Compound & Symmetry & Case & experiment & Theory & V/N [Å³ per atom] \\
\hline
NbAl4 & R-3m & - & - & optB88-vdW & 17.2 \\
orthorhombic PtCoRuV & Pmmm & - & - & r²SCAN & 12.8 \\
CrB-type ZrSi & - & - & volume = 17.49 Å³/atom (diffraction) & r2SCAN+SOC & 17.6 \\
L12-ordered CuAu3 & - & -3% uniaxial deformation along [111] & unstrained CuAu3 (Pm-3m): volume = 17.07 Å³/atom (diffraction) & PET-OMAD-S (machine-learned potential) & 15.6 \\
CaIn2PbBr6 & R3 & - & - & HSE06 & 37.7 \\
trigonal Sn2GeSSe5 & P3m1 & - & - & r2SCAN+D3(BJ) & 24.6 \\
moissanite-6H (SiC) & - & under biaxial strain of +0.5% in the (10-10) plane & unstrained SiC (6-layer polytype, P63mc): volume = 10.36 Å³/atom (diffraction) & PET-MAD-S 1.6 (machine-learned potential) & 10.4 \\
cubic ZnBa2SeO6 & Fm-3m & - & - & HSE06 & 12.6 \\
hexagonal RuTaGe & P-6m2 & - & - & PET-MAD-S 1.6 (machine-learned potential) & 15.3 \\
trigonal Y3N2 & P-3m1 & - & - & mBEEF & 18.5 \\
rhombohedral PdY2Te & R-3m & - & - & GAM & 28.2 \\
tetragonal PdPtHf4 & P4/mmm & - & - & HSE06 & 19.5 \\
cubic AgCu4Y & F-43m & - & - & GGA-PBEsol & 14.5 \\
cubic CuRu2Ta & Fm-3m & - & - & BEEF-vdW & 14.6 \\
orthorhombic Cu3Au & Pmm2 & - & Cu3Au (Pm-3m): volume = 13.08 Å³/atom (diffraction) & PET-MAD-S 1.6 (machine-learned potential) & 13.2 \\
ZrOTe & P4/nmm & - & - & HSE06 & 20.8 \\